First-principles data

Within B3LYP, ordered Ga<sub>0.5</sub>Al<sub>0.5</sub>N (#160) (-1% isotropic strain within the (0001) plane) is found to have a calculated direct gap E<sub>g</sub>,dir of 4.567 eV.
ordered SrAuAs<sub>0.75</sub>P<sub>0.25</sub> (#44) ((001) plane strained biaxially by -1.5%, remaining dimensions unchanged) was studied in HSE06 (remark: without LO-TO splitting), where its highest optical phonon frequency at Γ equals 310 cm⁻¹.
Within PBEsol, GaNSc<sub>2</sub>Y (#123) is found to have a lowest ω<sub>opt</sub>(Γ) (< 0 if imaginary) of 99.37 cm⁻¹.
Within PET-OMat-S (machine-learned potential), CaLu2Ru (P4/mmm) is found to have a K<sub>0</sub> of 48 GPa.
I<sub>6</sub>InK<sub>3</sub>Tl<sub>2</sub> (#8) was studied in LDA (remark: doubtful: it includes the strain energy of another functional's geometry), where its E<sub>form</sub> equals -1.19 eV/atom.
Within PBEsol, dolomite (C<sub>2</sub>CaMgO<sub>6</sub>) (+1.5% [0001] uniaxial strain) is found to have a strain energy of 0.455 meV atom⁻¹ and a uniaxial stress (+ tensile, − compressive) of 1.239 GPa.
Within r²SCAN+rVV10, CdZn5Te6 (R3m) is found to have a m<sub>e</sub>* of 0.11 mₑ.
Within PBEsol, Al<sub>2</sub>CuTi (#99) is found to have a lowest ω<sub>opt</sub>(Γ) (< 0 if imaginary) of 151.8 cm⁻¹.
Within HSEsol, Ti6ZnSn (Pm-3) (remark: without LO-TO splitting) is found to have a highest optical phonon frequency at Γ of 362 cm⁻¹.
Within r2SCAN, AuPdSn<sub>4</sub> (#123) is found to have a product of resistivity and electron mean free path along the c direction of 10.84 10⁻¹⁶ Ω m².
ordered Mg<sub>0.25</sub>Zn<sub>0.75</sub>S (#38) was studied in r2SCAN (remark: without LO-TO splitting), where its highest optical phonon frequency at Γ equals 392 cm⁻¹.
ordered ZnS<sub>0.2</sub>Se<sub>0.8</sub> (#160) was studied in r2SCAN (remark: without LO-TO splitting), where its highest optical phonon frequency at Γ equals 317 cm⁻¹.
Within PBEsol, HfSn<sub>2</sub> (#140) (remark: without LO-TO splitting) is found to have a highest optical phonon frequency at Γ of 200 cm⁻¹.
Within HSE06, BaMn<sub>2</sub>Sn<sub>2</sub> (#139) is found to have a volume per atom of 27.4 Å^3/atom.
cubic CaF<sub>2</sub> (-0.75% [110] uniaxial strain) was studied in PBEsol, where its volume per atom equals 13.2 Å^3/atom. In the lab, unstrained CaF2 (Fm-3m) shows a volume of 13.50 Å³/atom (100 K, diffraction).
Within r²SCAN+D3(BJ), LaPt2Zn3 (P6/mmm) (on the lattice of SrPt2Zn3) is found to have a near-Fermi-level density of states (DOS, window half-width ≈ 0.2 eV) of 0.430 states/eV per atom.
BaMgAsH (P3m1) was studied in WC, where its calculated band-gap energy equals 1.63 eV.
Within PBEsol+D3(BJ), ordered Rb<sub>0.5</sub>Li<sub>0.5</sub>Cl (#129) (+2.4% [001] uniaxial strain) is found to have a calculated direct gap E<sub>g</sub>,dir of 4.958 eV.
Co<sub>2</sub>Si<sub>3</sub>V (#115) was studied in HSE06, where its K<sub>0</sub> equals 205 GPa.
Within PET-OMAD-S (machine-learned potential), Al<sub>6</sub>AsP<sub>2</sub>Sb<sub>3</sub> (#12) is found to have an E<sub>form</sub> of -0.15 eV/atom.
Within LDA, PtTe<sub>4</sub>Ti (#164) is found to have an E<sub>form</sub> of -0.56 eV/atom.
Cd<sub>2</sub>Pd (#164) was studied in SevenNet-0 (machine-learned potential), where its lowest ω<sub>opt</sub>(Γ) (< 0 if imaginary) equals 61.60 cm⁻¹.
PdV<sub>5</sub> (#65) (-1.5% [001] uniaxial strain) was studied in MEAM (force field) (remark: doubtful: it relaxed to a cell whose proportions differ from the given one's by over 8%), where its volume per atom equals 14.1 Å^3/atom.
Rb2AsCl5 (I4mm) was studied in LDA, where its lowest ω<sub>opt</sub>(Γ) (< 0 if imaginary) equals 36.93 cm⁻¹.
Within LDA, NiPTi (#187) is found to have an E<sub>form</sub> of -1.06 eV/atom.
Within HSE06+BSE, cubic perovskite O<sub>3</sub>SiSr is found to have an index of refraction n at a wavelength of 589 nm accounting for electron-hole attraction of 1.983. In the lab, O3SiSr (monoclinic) shows a refractive index of 1.599 (at 589 nm, smaller of two listed indices).
Al<sub>3</sub>Ge<sub>4</sub>La<sub>4</sub>Pt (#5) was studied in r2SCAN, where its near-Fermi-level density of states (DOS, window half-width ≈ 0.4 eV) equals 0.423 states/eV per atom, its largest normal-mode wavenumber at the simulation cell's Brillouin-zone center equals 347.6 cm⁻¹ and its LaAlGe–LaPtGe mixing energy (I41md endmembers as reference) equals 5.933 meV atom⁻¹.
Within PET-OMat-S (machine-learned potential), LiCdPS4 (I-4) is found to have an E<sub>form</sub> of -0.64 eV/atom.
LiLuSTe (#156) was studied in LDA+SOC, where its m<sub>e</sub>* equals 0.67 mₑ.
Within PBEsol, VRuIr6 (P4/mmm) is found to have an intrinsic resistivity at 300 K of 12.6 μΩ-cm.
Within PBEsol, Ti2VSn (P4/mmm) (on the lattice of Ti2TaSn) is found to have an intrinsic resistivity at 300 K of 65.1 μΩ-cm.
Within r²SCAN+D3(BJ), Ga<sub>2</sub>PoS<sub>4</sub> (#87) (remark: without LO-TO splitting) is found to have a highest optical phonon frequency at Γ of 407 cm⁻¹.